Li6NiCl8 (Fm-3m)
functional: DFT (LDA)
net magnetization: 0.1 μ_B/atom

Sb2S3, sheet, +2% in-plane uniaxial strain perpendicular to the shortest lattice vector
functional: MACE-MPA-0 (machine-learned potential)
E_strain: 0.599 meV per atom
uniaxial stress (tension positive): 0.224 N/m

MgCaF4 (Cmmm)
functional: SevenNet-l3i5 (machine-learned potential)
ΔE_f: -3.7 eV/atom

Pt2NI (P-4m2, no. 115)
functional: MACE-MPA-0 (machine-learned potential)
V/N: 19 A^3/atom

D019 V3Sn
functional: DFT-PBE
remark: doubtful: it includes the strain energy of another functional's geometry
ΔE_f: 0.0 eV/atom
measured: V3Sn (cubic, Pm-3n): formation enthalpy -66.9 kJ/mol (298 K)

Ga2Al2N3Sb (Pm, no. 6), constrained to the Ga2Al2N3As lattice
functional: DFT-PBEsol
near-Fermi-level density of states (DOS, window half-width ≈ 0.2 eV): 0.119 states/eV per atom

CuIn3 (P63/mmc, no. 194)
functional: DFT-r2SCAN
near-Fermi-level density of states (DOS, window half-width ≈ 0.2 eV): 0.370 states/eV per atom

TiSi2O6 (C2/c)
functional: B3LYP
computed bandgap energy: 5.3 eV

TiSiC2 (R3m, no. 160), (0001) in-plane biaxial strain of -1%
functional: WC
remark: doubtful
electron effective mass: 0.79 m₀

Cs2AgCuO2 (C2/m, no. 12)
functional: MACE-MPA-0 (machine-learned potential)
incompressibility: 18 GPa

CrOBr, sheet
functional: DFT-PBE
ionization potential: 5.2 eV

V4AlTe8 (F-43m, no. 216), constrained to the Nb4AlTe8 lattice
functional: DFT-r2SCAN
remark: doubtful
near-Fermi-level density of states (DOS, window half-width ≈ 0.4 eV): 0.372 states/eV per atom
spin polarization near E_F: 85.64 %

Zn2SSe (Cm, no. 8), (100) in-plane biaxial strain of +1%
functional: DFT-PBEsol
maximum first-shell bond length around zinc: 2.455 Å
ε_⊥ (normal to the (100) plane): -0.642 %

Fe2O3 (R-3c, no. 167)
functional: MACE-MPA-0 (machine-learned potential)
V/N: 11 A^3/atom
measured: Fe2O3 (C2/c): volume 10.07 Å³/atom (293 K, diffraction)

K (Im-3m)
functional: DFT-PBEsol
elastic stiffness coefficient c44: 2.91 GPa
ν_H: 0.344
measured: C44 1.9 GPa (bcc, 298 K), Poisson's ratio 0.35 (bcc, 298 K, annealed)

Ga2SeS (P-6m2, no. 187), P-6m2 chemical order, 0% hetero-pairs
functional: PBE0@PBE
computed bandgap energy: 2.5 eV

Sn3Ge2SiN8 (Pm, no. 6), +0.75% uniaxial strain parallel to [100]
functional: HSE06@PBE
computed direct band gap: 2.014 eV

ZrNbMo2N4 (P2/m, no. 10)
functional: rev-vdW-DF2
remark: doubtful: it includes the strain energy of another functional's geometry
ΔE_f: -0.9 eV/atom

TiMo3S4Se4 (Pmm2, no. 25), (010)-plane biaxial strain: +3%, cell clamped out of plane
functional: DFT (LDA)
E_strain: 24.08 meV per atom
average in-plane stress (tensile positive): 6.668 GPa

LiBiO3 (R3c, no. 161)
functional: DFT (LDA)
remark: doubtful
orientationally averaged effective hole mass (harmonic average): 2.005 m₀

Ba2GaVO6 (Pmm2, no. 25)
functional: DFT-PBE
lattice parameter a: 3.912 Å
unit-cell edge length b: 8.047 Å
cell parameter along the c axis: 4.172 Å
mass density: 6.213 g/cm^3
average nearest-neighbor distance ⟨d_NN⟩: 2.044 Å

Li2CoCl4 (Cmmm), +1.5% uniaxial strain along [010]
functional: SevenNet-l3i5 (machine-learned potential)
E_strain: 0.338 meV per atom
uniaxial normal stress (compression negative): 0.368 GPa

Ir3NiGe2Si2 (Pm, no. 6)
functional: DFT-PBE
near-Fermi-level density of states (DOS, window half-width ≈ 0.2 eV): 0.273 states/eV per atom

Bi4Sb2Te9 (C2/m, no. 12), (001) in-plane biaxial strain of +1.5%
functional: PBE+D3(BJ)
V/N: 33 A^3/atom